SrZn2F6 in #12, (010) face, 4.0 Å thin film
functional: DFT-r2SCAN
ionization energy: 8.05 eV

413 MAX phase Ti4AlN3, point defect Cr_{Al}, with 25% chromium
functional: r2SCAN+rVV10
remark: doubtful: the moment doesn't fit the electron count, so bands are partly filled on this k-mesh
net spin magnetic moment per cell: 3.253 μB
maximum spin magnetic moment on a single atom: 3.173 μB

C15 ScIr2, point defect V_{Ir}^{×}, 24-site supercell
functional: DFT-r2SCAN
average outward displacement of the defect's nearest neighbors: -0.028 Å
maximum host-atom displacement Δr_max: 0.037 Å

AgSn4Sb5 in I4/mmm, neutral Sb vacancy (next to 4 Ag and 2 Sn), 50-atom cell
functional: DFT-r2SCAN
remark: doubtful: the cells may differ in a second way, such as a distortion that only some of them made, so their differences needn't come from the stated change
average outward displacement of the defect's nearest neighbors: 0.100 Å
maximum host-atom displacement Δr_max: 0.328 Å

TaCo3 in #139, (100) face, 3.6 Å thin film
functional: DFT-r2SCAN
remark: doubtful
surface formation energy: 2.47 J/m2

MgCd2Zn4Te7 in R3m, neutral Mg-on-Zn antisite (site 4 of 4), 42-atom cell
functional: DFT-HSE06
average outward displacement of the defect's nearest neighbors: 0.099 Å
maximum host-atom displacement Δr_max: 0.104 Å

AgGeSeS2 in #12
functional: OFR2
computed Eg: 0.00 eV

SrPo in #225, point defect As_{Po}, 1-in-16 replacement
functional: DFT (LDA)
computed width of the largest electronic gap close to EF: 1.380 eV
computed electronic gap between occupied and empty levels: 0.000 eV

MoSi2 in Pnma, (001) surface, 16.7 Å film
functional: r2SCAN+SOC
N(E) within ~0.2 eV of EF: 0.163 states/eV per atom

LaMnNP in #129
functional: DFT-HSE06
N(E) within ~0.4 eV of EF: 0.116 states/eV per atom
spin polarization near the Fermi level: -4.69 %
maximum spin magnetic moment on a single atom: 2.261 μB

ZrIrCo4 in #216, point defect Ni_{Co}, 1-in-16 replacement
functional: DFT-HSE06
N(E) within ~0.4 eV of EF: 0.368 states/eV per atom
spin polarization near the Fermi level: -5.04 %
net spin magnetic moment per cell: 33.24 μB
maximum spin magnetic moment on a single atom: 2.183 μB

GaBAs2 in #122, point defect V_{As}^{×}, 64-site supercell
functional: DFT-r2SCAN
maximum host-atom displacement Δr_max: 0.517 Å

BaMg5Au2 in #71
functional: PET-OMAD-S (machine-learned potential)
remark: without LO-TO splitting
highest phonon wavenumber at q = 0 (without LO–TO splitting): 286 cm⁻¹

monoclinic wolframite-type CuWO4 in P2/c
functional: DFT-PBEsol
remark: not the ground state
N(E) within ~0.4 eV of EF: 0.327 states/eV per atom
spin polarization near the Fermi level: -45.25 %
maximum spin magnetic moment on a single atom: 0.618 μB
experiment: CuWO4 (P-1): ordered moment 0.67 μB (for Cu)

TiFeP in #189, (10-10) face, 20.4 Å thin film
functional: DFT-PBEsol
work function φ: 3.77 eV

ordered Mg0.5Zn0.5Al2O4 in #160, point defect V_{Zn}^{×}, 56-site supercell
functional: MS0
net spin magnetic moment per cell: 2 μB
maximum spin magnetic moment on a single atom: 0.267 μB

MgP2 in #33
functional: DFT (LDA)
computed width of the largest electronic gap close to EF: 1.200 eV
computed electronic gap between occupied and empty levels: 1.200 eV

BaGa3Al4 in #123
functional: DFT-PBEsol
remark: doubtful
N(E) within ~0.4 eV of EF: 0.265 states/eV per atom

La2AgBi in #123
functional: DFT-r2SCAN
a-axis length: 5.370 Å
lattice constant c: 4.194 Å

Sc4Ir3 in #166, (0001) face, 14.6 Å thin film
functional: DFT-r2SCAN
mean nearest-neighbour distance: 2.718 Å
film thickness measured between the outermost atomic centers: 12.77 Å
minimum interatomic distance: 2.681 Å

Mg3CoAu2 in P4/mmm
functional: SevenNet-l3i5 (machine-learned potential)
remark: doubtful: it relaxed to a cell whose proportions differ from the given one's by over 8%
mean atomic volume: 16.9 Å3/atom

Ruddlesden-Popper Ba2SnO4 in I4/mmm, (100) surface, 6.2 Å film
functional: DFT-HSE06
computed Eg: 3.05 eV

SrLa2ZrO6 in #146
functional: PBEsol+U
computed width of the largest electronic gap close to EF: 4.147 eV
computed electronic gap between occupied and empty levels: 4.147 eV

NaPrTiO4 in P4/nmm, (100) surface, 3.7 Å film
functional: DFT-HSE06
computed Eg: 3.14 eV